Crystal & Symmetry & System & Functional & Remark & Result & experiment \\
\hline
hexagonal WSi2 & P6222 & - & r2SCAN & - & E_f -0.2 eV/atom & WSi2 (I4/mmm): formation enthalpy -93.5 kJ/mol (298 K) \\
ReTe2 & - & sheet, on the lattice of WTe2 & revPBE & - & density of states within about 0.2 eV of the Fermi energy 0.846 states/eV per atom; spin polarisation in the vicinity of the Fermi level 60.52 %; largest local magnetic moment (spin contribution) 0.694 μB & - \\
sillimanite (Al2SiO5) & Pnma & +2% uniaxial strain along [001], other dimensions held & PBEsol & doubtful & E(ε) − E(0) 3.297 meV per atom & - \\
WSSe & - & sheet & PBEsol & - & calculated band gap Eg 1.8 eV & - \\
silicon(IV) oxide & No. 9 & ε_[010] = -3.6%, uniaxial & r2SCAN & - & E(ε) − E(0) 4.021 meV per atom; stress along the uniaxial loading direction (positive for tension) -2.012 GPa & - \\
rock-salt ZrN & Fm-3m & +0.75% uniaxial strain along [001] & PBEsol & without LO-TO splitting & highest-frequency Γ mode without LO–TO splitting 503 cm⁻¹ & - \\
Sc6RhTe2 & P-62m & - & PBEsol & - & atomic volume 21 Å^3/atom & volume 22.00 Å³/atom (diffraction) \\
Sb₆STe₈ & - & 2D sheet, strained +1.6% along both in-plane axes & HSE03 & - & E_vac − E_CBM 4.5 eV & - \\
CdI2-type iron dibromide & - & ε_[112̄0] = -1%, uniaxial & rev-vdW-DF2 & - & mean transverse normal strain 0.252 % & - \\
AgCuCrO₃ & No. 52 & - & r2SCAN & - & total magnetic moment per atom 0.3 μB per atom & - \\
Cs₃Cu₈Se₆ & No. 12 & (001) biaxial strain, ε = +1% & PET-OMat-S (machine-learned potential) & - & atomic volume 23 Å^3/atom & unstrained Cs3Cu8Se6 (C2/m): volume 22.98 Å³/atom (diffraction) \\
Sn₂GeSiO₈ & No. 82 & - & PBEsol & without LO-TO splitting & highest-frequency Γ mode without LO–TO splitting 847 cm⁻¹ & - \\
GaB3N2As2 & Pmm2 & - & LDA & doubtful: the gap is so narrow that the bands may be inverted & harmonic mean of the directional hole effective masses 0.336 m_0 & - \\
WCo2 & P-3m1 & - & PET-OMat-S (machine-learned potential) & without LO-TO splitting & highest-frequency Γ mode without LO–TO splitting 217 cm⁻¹ & - \\
bixbyite lanthanum sesquioxide & - & - & PBEsol & - & atomic volume 18 Å^3/atom & volume 18.62 Å³/atom (diffraction) \\
ZnCdNi4O8 & F-43m & on the lattice of ZnCdRh4O8 & PBEsol & - & density of states within about 0.4 eV of the Fermi energy 0.539 states/eV per atom; spin polarisation in the vicinity of the Fermi level 72.54 %; largest local magnetic moment (spin contribution) 0.754 μB & - \\
LiBiV₂O₇ & No. 5 & - & PBEsol & - & shortest Bi–X distance (X in the first shell) 2.214 angstrom; distance from Bi to its farthest first-shell neighbor 2.468 angstrom & - \\
KTaS₃ & No. 160 & pressurized to 6 GPa & r2SCAN & - & atomic volume 22 Å^3/atom & - \\
NbNF & No. 31 & - & PBEsol & - & density of states within about 0.2 eV of the Fermi energy 0.383 states/eV per atom & - \\
NbWMo₂ & No. 10 & - & PBE & - & shortest Nb–X distance (X in the first shell) 2.771 angstrom; distance from Nb to its farthest first-shell neighbor 2.784 angstrom & - \\
Ca₃BN₃ & No. 123 & ε_[100] = +0.75%, uniaxial & PBEsol & doubtful & harmonic mean of the directional hole effective masses 0.609 m_0 & - \\
CoPd₂Si₆ & No. 71 & in the CoNi₂Si₆ lattice & LAK & - & N(EF) 0.125 states/eV per atom & - \\
monoclinic Cr₃Se₄ & No. 12 & - & LDA & - & total magnetic moment per atom 1.4 μB per atom & - \\
Ga₂SeS & - & 2D sheet, strained +2% along both in-plane axes & CHGNet 0.3.0 (machine-learned potential) & - & E(ε) − E(0) 3.706 meV per atom; average in-plane stress (tensile positive) 0.927 N/m & - \\
Li₂PbNb₂O₇ & No. 139 & - & WC & - & harmonic mean of the directional hole effective masses 1.116 m_0 & - \\
CdMnSeTe & Cm & +1.5% uniaxial strain along [100] & HSE06 & - & total magnetic moment per atom 0.0 μB per atom & - \\
Ge₂ZrTiO₆ & No. 25 & - & PBEsol & - & atomic volume 13 Å^3/atom & - \\
ditantalum pentoxide & No. 65 & uniaxial ε_[010] = +2.4%, ε⊥ = 0 & PBEsol & - & E(ε) − E(0) 8.984 meV per atom; stress along the uniaxial loading direction (positive for tension) 8.721 GPa & - \\
Ta₂VN₃ & No. 174 & -2.25% (0001) biaxial strain, out-of-plane dimension fixed & PBEsol & doubtful & density of states within about 0.2 eV of the Fermi energy 0.174 states/eV per atom & - \\
Rb₂AgInCl₆ double perovskite & No. 225 & - & revPBE+D3(BJ) & - & atomic volume 29 Å^3/atom & - \\
CdZnTe₂ & No. 115 & ε_[100] = -0.5%, uniaxial & MACE-MPA-0 (machine-learned potential) & - & lowest optical-branch frequency at the BZ center (negative for an imaginary mode) 39.70 cm⁻¹ & - \\
Hg₆S₅Se & No. 156 & - & PET-MAD-S 1.6 (machine-learned potential) & - & C44 10.77 GPa; ν (Hill average) 0.385; polycrystalline longitudinal sound velocity 3.061 km s⁻¹; vt (polycrystal) 1.324 km s⁻¹; ΘD (elastic) 148.9 K & - \\